| crystal | space group | system | functional | remark | mean atomic volume [A^3/atom] | measured |
|---|---|---|---|---|---|---|
| Hf2Sc2O7 | Fd-3m | - | AM05 | - | 12 | - |
| Tl2Li2STe3 | C2 | - | HSEsol | - | 30 | - |
| InRh2Fe | R-3m | - | HSE06 | not the ground state | 15 | - |
| Cd3ZnSe2Te2 | R3m | - | r2SCAN | - | 30 | - |
| InGeScTe3 | C2 | - | LDA | - | 27 | - |
| Ti3ZrC4 | Cmmm | - | SOGGA | - | 11 | - |
| Hg6S3Se2Te | P3m1 | - | Stillinger-Weber (force field) | - | 27 | - |
| CdTaHf | P4/nmm | - | HSE12 | - | 21 | - |
| Al2SrC2 | P-3m1 | +2.4% biaxial strain parallel to (0001) | WC | - | 15 | - |
| RuW | Pmma | - | MS-PBEl | - | 15 | - |
| Au2Pt2Mo | P-3m1 | - | OFR2 | - | 16 | - |
| TeO3 | R-3c | under 4 GPa | PET-OMAD-S (machine-learned potential) | - | 12 | TeO3 (R-3c) at ambient pressure: volume 11.27 Å³/atom (diffraction) |
| YKSe2 | P-3m1 | - | r2SCAN+D3(BJ) | - | 29 | - |
| IrB | P63/mmc | - | PBEsol | - | 10 | - |
| RbHS | Cmcm | +2% biaxial strain in the (001) plane | SevenNet-l3i5 (machine-learned potential) | - | 28 | - |
| Tl2PdCl6 | Fm-3m | - | BLYP | - | 30 | - |
| Sb2O3 | P21/c | - | LDA | - | 15 | Sb2O3 (Fd-3m): volume 17.17 Å³/atom (diffraction) |
| RhBaSi3 | I4mm | - | HSE06 | - | 19 | - |
| SnTi3 | Pm-3m | - | vdW-DF3-opt1 | - | 17 | - |
| Al3N2P | P3m1 | - | HSE06 | - | 13 | - |
| orthorhombic ZrSrO3 | Pnma | - | r2SCAN+D3(BJ)-ATM+SOC | - | 14 | volume 13.79 Å³/atom (diffraction) |
| KRb2TeH | P4/mmm | - | PBEsol | - | 32 | - |
| BaO | P63/mmc | at 4 GPa | r2SCAN | - | 23 | - |
| Al2Cu5Au | I4/mmm | - | optPBE-vdW | - | 14 | - |
| stannite-type SnCdCu2Se4 | - | - | HSE06 | - | 25 | volume 24.26 Å³/atom (diffraction) |
| BaAs2 | P21/m | - | HSEsol | - | 28 | BaAs2 (Pc): volume 28.99 Å³/atom (diffraction) |
| BeCd2MgSSe3 | Pm | - | optB88-vdW | - | 25 | - |
| BaAuAgSnGe | C2 | - | PBEsol | - | 24 | - |
| white tin (Sn) | - | -1% axial strain in the [001] direction | GFN1-xTB (tight binding) | - | 22 | unstrained Sn (I41/amd): volume 27.05 Å³/atom (diffraction) |
| zircon-type VLuO4 | - | +1.2% axial strain in the [001] direction | r2SCAN+D3(BJ)-ATM+SOC | - | 13 | unstrained VLuO4 (I41/amd): volume 12.80 Å³/atom (298 K, diffraction) |
| CdMg2O3 | P-3m1 | under 6 GPa | HSE12 | - | 10 | - |
| AgK2OBr | P4/mmm | - | r2SCAN | - | 25 | - |